a film of PdCoO2(01-12) on NiS(11-20) was studied in r2SCAN+rVV10, where its work of separation equals 1.27 J/m², its shortest distance across equals 1.96 Å and its contact potential equals -0.428 eV.

Within r²SCAN, PbRe2O6 (R-3m) is found to have a density of 9.56 g/cm³, an energy above competing phases of 12 meV/atom, a cohesive energy of 5.51 eV/atom and a states at Fermi level of 0.26 per eV per atom.

In the lab, Sc2O3 (Ia-3) shows a volume of 11.92 Å³/atom (diffraction). Within r²SCAN, B-type Sc2O3 (C2/m) is found to have a volume of 11 Å³ per atom.

Within PBE0, GdGaO3 (Pnma) is found to have a formation energy of -2.8 eV per atom.

the WTeSe/HfS2 vdW heterojunction was studied in r2SCAN+rVV10, where its binding energy equals 15.8 meV/Å², its spacing equals 3.40 Å and its interface dipole equals -0.0845 eV.

Within a dielectric-dependent hybrid+SOC, SrTiO3/KTa0.75Nb0.25O3 on KTa0.75Nb0.25O3(001) is found to have a hole barrier from the first layer into the second of 0.356 eV, a calculated first layer's gap of 3.37 eV and a calculated second layer's gap of 3.45 eV.

orthorhombic ZnSiN2 (Pna21) was studied in HSE06, where its complexity factor of the holes in HSE06 equals 4.5, its hole mass in HSE06, in the lightest direction equals 0.58 mₑ, its hole mass in HSE06, in the heaviest direction equals 4.06 mₑ, its least vertical distance from the holes' band to the next, near its edge, in HSE06 equals 0.00 eV, its assured complexity factor of the holes in HSE06 equals 4.0 and its assured density-of-states mass of the holes in HSE06 equals 3.03 mₑ.

Cmc21 K2Se3(010) on Fm-3m NaCl(100) was studied in r2SCAN+rVV10 with HSE06 band edges, where its valence offset (film less substrate) equals 2.99 eV and its conduction offset (film less substrate) equals -2.21 eV.

Fm-3m Fe3Al(111) on P63/mmc InSe(0001) was studied in r2SCAN+rVV10, where its shortest distance across equals 2.32 Å and its interface dipole equals -1.56 eV.

Within HSE06 with r2SCAN's spin-orbit shift, the WTe2/WSeTe vdW heterojunction is found to have a calculated lower sheet's gap of 1.49 eV and a calculated upper sheet's gap of 1.14 eV.

a film of Ru(0001) on Hf5Te4(110) was studied in r2SCAN+rVV10, where its work of separation equals 2.50 J/m², its shortest distance across equals 2.56 Å and its contact potential equals 1.65 eV.

a film of Pt(110) on MgSc2S4(110) was studied in r2SCAN+rVV10 (remark: this method failed a lab check: work of separation), where its work of separation equals 2.19 J/m².